Simulation summary

compound & symmetry & case & functional & remark & result & lab value \\
\hline
W6PtRh & P4/mmm & +2% uniaxial strain along [001] & DFT-PBEsol & - & calculated electronic band gap 0.00 eV & - \\
Br4 Ge1 Pb1 & C2/m, monoclinic & - & r²SCAN+rVV10+SOC & - & harmonic average of the effective mass of holes over crystal directions 1.123 mₑ; relative total energy (C2 phase taken as zero) 9.56 meV/atom & - \\
stannite Cu$_{2}$CdSnTe$_{4}$ & - & - & DFT-PBEsol & doubtful: it relaxed to a cell whose proportions differ from the given one's by over 8% & average volume per atom 29.4 Å^3/atom & - \\
Cl6 Ga1 Ti1 & R$\bar{3}$, rhombohedral & - & DFT-PBEsol & - & bulk modulus 30 GPa & - \\
Ge2 Pb1 Si1 & Amm2, orthorhombic & -1.6% axial strain in the [100] direction & DFT-r2SCAN & - & a 4.078 Å; cell length b 8.418 Å; unit-cell parameter c 12.05 Å; density 6.109 g/cc; average distance from each atom to its closest neighbor 2.487 Å; distance from silicon to the closest atom in its first coordination shell 2.400 Å & - \\
C$_{16}$H$_{22}$Br$_{6}$F$_{2}$N$_{2}$Pb & P$\bar{1}$, triclinic & - & HSE06+D3 & doubtful: two programs disagree under rVV10 & conduction-band effective mass 2.45 mₑ & - \\
wolframite-type gallium tantalate & P2/c, monoclinic & +1% equibiaxial strain in (001) & DFT-HSE06 & - & calculated electronic band gap 5.19 eV & unstrained GaTaO4 (P2/c): band gap = 4.61 eV (powder, diffuse reflectance) \\
C$_{8}$H$_{6}$S$_{2}$ & P2$_{1}$/c, monoclinic & +1.5% uniaxial deformation along [001], cell otherwise fixed & r²SCAN+D3(BJ) & - & calculated electronic band gap 2.69 eV & - \\